| Formula | Symmetry | System | observed | Functional | Remark | Result |
|---|---|---|---|---|---|---|
| Y4C2SbP | P-6m2 | on the lattice of Sc4C2SbP | - | HSE | - | density of states within about 0.2 eV of the Fermi level 0.255 states/eV per atom |
| moganite (silicon dioxide) | - | (010) in-plane biaxial strain of +1% | unstrained SiO2 (P42/mnm): highest zone-centre phonon 966.2 cm⁻¹ (Raman) | r²SCAN | without LO-TO splitting | top optical phonon 1203 cm-1 |
| AgLu$_{2}$Pd | P4/mmm, #123 | - | - | GGA-PBEsol | - | density of states within about 0.2 eV of the Fermi level 0.642 states/eV per atom; shear modulus (Hill average) 36.93 GPa; Young's modulus (Hill average) 98.10 GPa; elastic constant C11 141.7 GPa; elastic constant C12 71.75 GPa; elastic constant C13 77.40 GPa |
| Lu2Y2GaN5 | R-3m | - | - | GGA-PBEsol | - | shear modulus (Hill average) 88.76 GPa; Young's modulus (Hill average) 229.0 GPa; elastic constant C11 320.7 GPa; elastic constant C12 132.0 GPa; elastic constant C13 94.09 GPa |
| Ge$_{2}$PbSi$_{5}$ | Cm, #8 | - | - | vdW-DF3-opt2 | - | density of states within about 0.2 eV of the Fermi level 0.033 states/eV per atom |
| AlBO$_{4}$Zn | I$\bar{4}$, #82 | +1.6% (001) biaxial strain, out-of-plane dimension fixed | - | r²SCAN | without LO-TO splitting | top optical phonon 911 cm-1 |
| Cd$_{2}$Nb | P6/mmm, #191 | - | - | GGA-PBEsol | without LO-TO splitting | top optical phonon 191 cm-1 |
| BaGeZn | P6$_{3}$/mmc, #194 | - | - | GGA-PBEsol | - | lowest optical phonon at the zone centre (negative if imaginary) 64.59 cm⁻¹ |
| Bi$_{2}$Sc$_{3}$ | R$\bar{3}$m, #166 | - | - | PET-OMat-S (machine-learned potential) | - | bulk modulus 50 GPa |
| MgNScY$_{2}$ | P4/mmm, #123 | - | - | SCAN+rVV10 | - | energy of formation -0.9 eV/atom |
| As$_{2}$In$_{5}$N$_{2}$P | R3m, #160 | - | - | PET-OMAD-S (machine-learned potential) | - | volume 22 Å³/atom |
| B$_{2}$Cu$_{2}$STe$_{3}$ | C2, #5 | - | - | GGA-PBEsol | - | computed band gap 0.8 eV |